DFT results

Q: What does r²SCAN+rVV10 give for Pb5S2Br6 in C2/m?
A: The cell volume per atom is 31.1 Å3/atom.

Task: estimate the r2SCAN result for the yttrium actinium sulfide Y2AcS4 in Cmcm.
Answer: cell volume per atom 24.8 Å3/atom

Task: estimate the r²SCAN+rVV10 result for the barium cerium aluminum sulfide BaCeAlS4 in P21/m.
Answer: cell volume per atom 25.3 Å3/atom

Q: What does r²SCAN+rVV10 give for Eu2(C4O4)2(C2O4)·4H2O in P21/c?
A: The cell volume per atom is 11.1 Å3/atom.

Task: estimate the r2SCAN result for Ca2La3Pt2 intermetallic in C2/m.
Answer: cell volume per atom 31.8 Å3/atom

Task: estimate the r²SCAN+U+rVV10 result for the chromium vanadium oxide CrV3O10 in P-4m2.
Answer: cell volume per atom 12.2 Å3/atom

Q: What does r2SCAN give for the terbium iridium germanide Tb2Ir3Ge5 in Ibam?
A: The cell volume per atom is 17.9 Å3/atom.

Q: What does r2SCAN give for Ca2BiInO6 in P21/c?
A: The cell volume per atom is 13.2 Å3/atom.

Q: What does r²SCAN+U+rVV10 give for the rubidium copper mercury chloride Rb2CuHgCl6 in I4/mmm?
A: The cell volume per atom is 26.8 Å3/atom.

Q: What does r2SCAN give for SrScP2O8 in C2/m?
A: The cell volume per atom is 13.8 Å3/atom.

Measurements on Zr2CuSb3 (P-4m2) find a volume of 22.51 Å³/atom (diffraction).
Task: estimate the r2SCAN result for the zirconium copper antimonide Zr2CuSb3 in P-4m2.
Answer: cell volume per atom 22.2 Å3/atom

Q: What does r²SCAN+rVV10 give for the cesium lithium uranium sulfide CsLiUS3 in Cmcm?
A: The cell volume per atom is 26.9 Å3/atom.

Q: What does r²SCAN+rVV10 give for the bismuth manganese telluride Bi4MnTe7 in C2/m?
A: The cell volume per atom is 33.5 Å3/atom.

Q: What does r2SCAN give for NpCuAsH in P4/nmm?
A: The cell volume per atom is 15.1 Å3/atom.

Q: What does r2SCAN give for Y5AgIn4 in P4/mmm?
A: The cell volume per atom is 25.9 Å3/atom.

Task: estimate the r²SCAN+rVV10 result for the thallium gallium iodide TlGa4I5 in Immm.
Answer: cell volume per atom 35.9 Å3/atom

Q: What does r2SCAN give for La4CuIn12 in Im-3m?
A: The cell volume per atom is 26.0 Å3/atom.

In experiments on Sr5Ge3 (I4/mcm), the volume is 32.61 Å³/atom (298 K, diffraction).
Q: What does r2SCAN give for the strontium germanide Sr5Ge3 in I4/mcm?
A: The cell volume per atom is 32.9 Å3/atom.

Q: What does r2SCAN give for WNi5Rh6 in C2/m?
A: The cell volume per atom is 12.8 Å3/atom.

Q: What does r2SCAN give for Y2Pd3AgSn4 intermetallic in P-4m2?
A: The cell volume per atom is 21.9 Å3/atom.

Task: estimate the r2SCAN result for Na5Sn2 intermetallic in R-3m.
Answer: cell volume per atom 26.9 Å3/atom

Task: estimate the r2SCAN result for MnAl intermetallic in I41/amd.
Answer: cell volume per atom 13.9 Å3/atom

Q: What does r²SCAN+U give for NaLi2PuCl8 in P-1?
A: The cell volume per atom is 26.9 Å3/atom.

Measurements on ReOF4 (C2/c) find a volume of 14.83 Å³/atom (diffraction).
Q: What does r²SCAN+rVV10 give for ReOF4 in C2/c?
A: The cell volume per atom is 13.6 Å3/atom.